Simulation summary

BN (P63/mmc), started as NiAs type
functional: LDA
cell volume per atom: 5.3 Å3/atom
experimental value: BN (F-43m): volume = 5.91 Å³/atom (diffraction)

Ca3Ga (Fm-3m)
functional: PBEsol
cell volume per atom: 29.1 Å3/atom

NiO2 (R-3m), started as R-3m
functional: PBE+D3(BJ)
cell volume per atom: 10.9 Å3/atom

Mg$_2$CdIn$_2$SiO$_8$ (Cm, #8), (001)-plane biaxial strain: -1.6%
functional: r2SCAN
cell volume per atom: 11.8 Å3/atom

LaAl2BO6 (R32)
functional: PET-OMAD-S (machine-learned potential)
cell volume per atom: 10.2 Å3/atom

21R-SiC (R3m, #160), uniaxial [0001] strain of +0.5%
functional: MEAM (force field)
cell volume per atom: 10.4 Å3/atom
experimental value: unstrained SiC (P3m1): volume = 10.34 Å³/atom (diffraction)

BaPbTi$_2$O$_6$ (Amm2, #38), (001)-plane biaxial strain: +0.75%
functional: PBE
cell volume per atom: 13.3 Å3/atom

W$_3$MoSi$_8$ (P2/m, #10)
functional: PET-OMat-S (machine-learned potential)
cell volume per atom: 13.7 Å3/atom

Ni$_3$Cu$_3$Sn$_2$ (Pm, #6), uniaxial [100] strain of -1%
functional: PET-MAD-S 1.6 (machine-learned potential)
cell volume per atom: 13.1 Å3/atom

HfZr3O8 (Cmmm)
functional: r2SCAN
cell volume per atom: 10.9 Å3/atom

cubic BaTiO$_3$
functional: r2SCAN
cell volume per atom: 12.8 Å3/atom
experimental value: volume = 12.89 Å³/atom (diffraction)

Ge$_3$Si$_3$N$_8$ (Imm2, #44), (001)-plane biaxial strain: +2%
functional: PET-OMAD-S (machine-learned potential)
cell volume per atom: 9.3 Å3/atom

PtAgCuAl (Pmmm, #47), uniaxial [010] strain of -1.6%
functional: EAM (force field)
remark: doubtful: it relaxed to a cell whose proportions differ from the given one's by over 8%
cell volume per atom: 14.6 Å3/atom

CaSnTi$_2$O$_6$ (Pmm2, #25)
functional: PBEsol
cell volume per atom: 12.9 Å3/atom

MgSiN$_2$ (P3m1, #156), 12 GPa
functional: PW91
cell volume per atom: 10.5 Å3/atom

HfO2 (Pca21)
functional: PBE
cell volume per atom: 11.2 Å3/atom
experimental value: HfO2 (P21/c): volume = 11.53 Å³/atom (diffraction)

PbSrZr$_2$O$_6$ (P4/mmm, #123), 12 GPa
functional: PET-OMat-S (machine-learned potential)
cell volume per atom: 13.7 Å3/atom

Ag$_2$Br$_3$ (R$\bar{3}$c, #167)
functional: PBE
cell volume per atom: 27.3 Å3/atom

Cs$_2$SiF$_6$ (Fm$\bar{3}$m, #225), uniaxial [111] strain of +2%
functional: LDA
cell volume per atom: 17.9 Å3/atom
experimental value: unstrained Cs2SiF6 (Fm-3m): volume = 19.52 Å³/atom (diffraction)

Mg2LaNbO6 (C2/m)
functional: AM05
cell volume per atom: 13.6 Å3/atom

PTaO$_4$ (Cmmm, #65)
functional: PBEsol
cell volume per atom: 9.4 Å3/atom

Al4Se3S (P3m1)
functional: PBE+D3(BJ)
cell volume per atom: 23.8 Å3/atom

Ge$_5$C$_7$ (Cm, #8)
functional: r2SCAN
cell volume per atom: 12.3 Å3/atom

HfMo$_3$S$_8$ (P$\bar{6}$m2, #187)
functional: GFN1-xTB (tight binding)
remark: doubtful: it relaxed to a cell whose proportions differ from the given one's by over 8%
cell volume per atom: 18.7 Å3/atom